Calculated properties

DFT (PBEsol) predicts that Al5 Mo1 in R3̄c has a ρ_ab (phonon-limited, 300 K) of 20.60 μΩ cm, a c-axis resistivity due to electron-phonon scattering at 300 K of 20.31 μΩ cm, an electron-phonon coupling strength λ of 0.299 and an electron mean free path λ (300 K) of 11.59 nm.
r2SCAN meta-GGA gives B2 C2 Lu1 in P4/mbm a ρ_ab (phonon-limited, 300 K) of 19.11 μΩ cm, a c-axis resistivity due to electron-phonon scattering at 300 K of 20.17 μΩ cm, an electron-phonon coupling strength λ of 0.583 and an electron mean free path λ (300 K) of 8.718 nm.
r2SCAN meta-GGA gives In1 Ti2 W1 in P4/mmm a ρ_ab (phonon-limited, 300 K) of 32.09 μΩ cm, a c-axis resistivity due to electron-phonon scattering at 300 K of 35.86 μΩ cm, an electron-phonon coupling strength λ of 0.447 and an electron mean free path λ (300 K) of 5.459 nm.
r2SCAN meta-GGA predicts that Ag1 Sc2 Zn1 in P4/mmm has a ρ_ab (phonon-limited, 300 K) of 23.58 μΩ cm, a c-axis resistivity due to electron-phonon scattering at 300 K of 38.30 μΩ cm, an electron-phonon coupling strength λ of 0.324 and an electron mean free path λ (300 K) of 5.418 nm.
DFT (PBEsol) predicts that Zr2NbC3 in I4/mmm has a ρ_ab (phonon-limited, 300 K) of 23.11 μΩ cm, a c-axis resistivity due to electron-phonon scattering at 300 K of 17.40 μΩ cm, an electron-phonon coupling strength λ of 0.514 and an electron mean free path λ (300 K) of 6.833 nm.
r2SCAN meta-GGA predicts that La1 Pt2 Sn1 in R3̄m (keeping the LaPt₂Ga lattice) has a ρ_ab (phonon-limited, 300 K) of 15.79 μΩ cm, a c-axis resistivity due to electron-phonon scattering at 300 K of 44.92 μΩ cm, an electron-phonon coupling strength λ of 0.600 and an electron mean free path λ (300 K) of 6.127 nm.
r2SCAN meta-GGA gives Ca1 Ir1 Ru1 Si2 in I4̄m2 a ρ_ab (phonon-limited, 300 K) of 29.07 μΩ cm, a c-axis resistivity due to electron-phonon scattering at 300 K of 19.37 μΩ cm, an electron-phonon coupling strength λ of 0.347 and an electron mean free path λ (300 K) of 6.759 nm.
r2SCAN meta-GGA predicts that V₂CP MAX phase has a ρ_ab (phonon-limited, 300 K) of 22.34 μΩ cm, a c-axis resistivity due to electron-phonon scattering at 300 K of 15.22 μΩ cm, an electron-phonon coupling strength λ of 0.348 and an electron mean free path λ (300 K) of 6.817 nm.
DFT (PBEsol) gives Ge2 La1 Ru2 Zn1 in P4mm (keeping the MgLaRu₂Ge₂ lattice) a ρ_ab (phonon-limited, 300 K) of 90.43 μΩ cm, a c-axis resistivity due to electron-phonon scattering at 300 K of 83.86 μΩ cm, an electron-phonon coupling strength λ of 0.531 and an electron mean free path λ (300 K) of 3.153 nm.
r2SCAN meta-GGA predicts that RuCoNiAl3 in P4mm (-2% biaxial strain in the (001) plane) has a ρ_ab (phonon-limited, 300 K) of 8.501 μΩ cm, a c-axis resistivity due to electron-phonon scattering at 300 K of 9.583 μΩ cm, an electron-phonon coupling strength λ of 0.150 and an electron mean free path λ (300 K) of 24.50 nm.
r2SCAN meta-GGA predicts that Al2 Ga1 Hf1 in P4/mmm has a ρ_ab (phonon-limited, 300 K) of 10.81 μΩ cm, a c-axis resistivity due to electron-phonon scattering at 300 K of 10.58 μΩ cm, an electron-phonon coupling strength λ of 0.510 and an electron mean free path λ (300 K) of 8.533 nm.
DFT (PBEsol) gives Pt1 Ru2 Sc3 in P4/mmm a ρ_ab (phonon-limited, 300 K) of 6.174 μΩ cm, a c-axis resistivity due to electron-phonon scattering at 300 K of 5.943 μΩ cm, an electron-phonon coupling strength λ of 0.133 and an electron mean free path λ (300 K) of 24.68 nm.
r2SCAN meta-GGA gives Cu3 Ge1 S4 in I4̄2m a ρ_ab (phonon-limited, 300 K) of 31.43 μΩ cm, a c-axis resistivity due to electron-phonon scattering at 300 K of 31.83 μΩ cm, an electron-phonon coupling strength λ of 0.299 and an electron mean free path λ (300 K) of 7.567 nm.
r2SCAN meta-GGA gives Ba1 La2 Se3 in P3̄m1 a ρ_ab (phonon-limited, 300 K) of 37.84 μΩ cm, a c-axis resistivity due to electron-phonon scattering at 300 K of 55.01 μΩ cm, an electron-phonon coupling strength λ of 0.317 and an electron mean free path λ (300 K) of 7.173 nm.
DFT (PBEsol) predicts that Al3 Cu1 La1 in I4mm (keeping the LaAuAl₃ lattice) has a ρ_ab (phonon-limited, 300 K) of 14.04 μΩ cm, a c-axis resistivity due to electron-phonon scattering at 300 K of 21.51 μΩ cm, an electron-phonon coupling strength λ of 0.234 and an electron mean free path λ (300 K) of 14.28 nm.
DFT (PBEsol) predicts that C1 In1 Ta1 Ti1 in P6₃mc (keeping the TiVInC lattice) has a ρ_ab (phonon-limited, 300 K) of 17.07 μΩ cm, a c-axis resistivity due to electron-phonon scattering at 300 K of 16.53 μΩ cm, an electron-phonon coupling strength λ of 0.203 and an electron mean free path λ (300 K) of 15.99 nm.
r2SCAN meta-GGA predicts that CuTiP2 in P4/nmm has a ρ_ab (phonon-limited, 300 K) of 19.45 μΩ cm, a c-axis resistivity due to electron-phonon scattering at 300 K of 54.98 μΩ cm, an electron-phonon coupling strength λ of 0.366 and an electron mean free path λ (300 K) of 6.517 nm.
r2SCAN meta-GGA gives TaNbCSn in P-3m1 (on the lattice of VNbCSn) a ρ_ab (phonon-limited, 300 K) of 11.53 μΩ cm, a c-axis resistivity due to electron-phonon scattering at 300 K of 25.55 μΩ cm, an electron-phonon coupling strength λ of 0.421 and an electron mean free path λ (300 K) of 8.443 nm.
r2SCAN meta-GGA predicts that Mo2 Ti2 Zr1 in R3̄m has a ρ_ab (phonon-limited, 300 K) of 79.74 μΩ cm, a c-axis resistivity due to electron-phonon scattering at 300 K of 44.07 μΩ cm, an electron-phonon coupling strength λ of 0.939 and an electron mean free path λ (300 K) of 2.098 nm.
r2SCAN meta-GGA gives N6 Ta3 Ti1 Zr2 in R32 a ρ_ab (phonon-limited, 300 K) of 59.59 μΩ cm, a c-axis resistivity due to electron-phonon scattering at 300 K of 22.45 μΩ cm, an electron-phonon coupling strength λ of 0.613 and an electron mean free path λ (300 K) of 3.976 nm.
r2SCAN meta-GGA gives Ir3 Mo1 Ru3 Ta1 in P6̄m2 a ρ_ab (phonon-limited, 300 K) of 17.98 μΩ cm, a c-axis resistivity due to electron-phonon scattering at 300 K of 16.71 μΩ cm, an electron-phonon coupling strength λ of 0.361 and an electron mean free path λ (300 K) of 7.529 nm.
r2SCAN meta-GGA gives W2Mo2GeSi7 in P4mm a ρ_ab (phonon-limited, 300 K) of 17.33 μΩ cm, a c-axis resistivity due to electron-phonon scattering at 300 K of 12.06 μΩ cm, an electron-phonon coupling strength λ of 0.089 and an electron mean free path λ (300 K) of 39.04 nm.
r2SCAN meta-GGA predicts that Mo3 Nb4 Ti2 in P3̄m1 has a ρ_ab (phonon-limited, 300 K) of 41.77 μΩ cm, a c-axis resistivity due to electron-phonon scattering at 300 K of 42.13 μΩ cm, an electron-phonon coupling strength λ of 0.977 and an electron mean free path λ (300 K) of 2.166 nm.
r2SCAN meta-GGA gives Al1 Ca1 Rh1 in P6̄2m a ρ_ab (phonon-limited, 300 K) of 25.64 μΩ cm, a c-axis resistivity due to electron-phonon scattering at 300 K of 33.95 μΩ cm, an electron-phonon coupling strength λ of 0.354 and an electron mean free path λ (300 K) of 7.461 nm.
r2SCAN meta-GGA gives Ag2 Lu1 Y3 in P4/mmm a ρ_ab (phonon-limited, 300 K) of 33.11 μΩ cm, a c-axis resistivity due to electron-phonon scattering at 300 K of 138.5 μΩ cm, an electron-phonon coupling strength λ of 0.449 and an electron mean free path λ (300 K) of 3.651 nm.
DFT (PBEsol) gives WPtAl in P4/nmm a ρ_ab (phonon-limited, 300 K) of 10.52 μΩ cm, a c-axis resistivity due to electron-phonon scattering at 300 K of 31.01 μΩ cm, an electron-phonon coupling strength λ of 0.403 and an electron mean free path λ (300 K) of 11.36 nm.
DFT (PBEsol) gives CsCu4S3 in P4/mmm (remark: doubtful) a ρ_ab (phonon-limited, 300 K) of 60.51 μΩ cm, a c-axis resistivity due to electron-phonon scattering at 300 K of 770.7 μΩ cm, an electron-phonon coupling strength λ of 0.801 and an electron mean free path λ (300 K) of 3.563 nm.
DFT (PBEsol) gives hafnium indium carbide MAX phase (P = 12 GPa) a ρ_ab (phonon-limited, 300 K) of 7.930 μΩ cm, a c-axis resistivity due to electron-phonon scattering at 300 K of 36.51 μΩ cm, an electron-phonon coupling strength λ of 0.154 and an electron mean free path λ (300 K) of 17.43 nm. Experiment gives Hf2InC (P63/mmc) at ambient pressure a resistivity of 20 μΩ cm (polycrystal, 295 K).
r2SCAN meta-GGA gives Ga1 Mg1 Pt2 in P4/mmm a ρ_ab (phonon-limited, 300 K) of 6.184 μΩ cm, a c-axis resistivity due to electron-phonon scattering at 300 K of 5.828 μΩ cm, an electron-phonon coupling strength λ of 0.256 and an electron mean free path λ (300 K) of 27.07 nm.
r2SCAN meta-GGA gives C2 Mo1 Ta1 in P6̄ (keeping the TaNbC₂ lattice) a ρ_ab (phonon-limited, 300 K) of 99.38 μΩ cm, a c-axis resistivity due to electron-phonon scattering at 300 K of 119.5 μΩ cm, an electron-phonon coupling strength λ of 0.998 and an electron mean free path λ (300 K) of 2.145 nm.
DFT (PBEsol) predicts that V2TaSi2 in P4/mbm (remark: doubtful) has a ρ_ab (phonon-limited, 300 K) of 79.84 μΩ cm, a c-axis resistivity due to electron-phonon scattering at 300 K of 110.6 μΩ cm, an electron-phonon coupling strength λ of 1.155 and an electron mean free path λ (300 K) of 1.377 nm.
r2SCAN meta-GGA gives ordered W₀.₆Mo₀.₄C in P6̄m2 a ρ_ab (phonon-limited, 300 K) of 10.21 μΩ cm, a c-axis resistivity due to electron-phonon scattering at 300 K of 13.51 μΩ cm, an electron-phonon coupling strength λ of 0.169 and an electron mean free path λ (300 K) of 22.72 nm.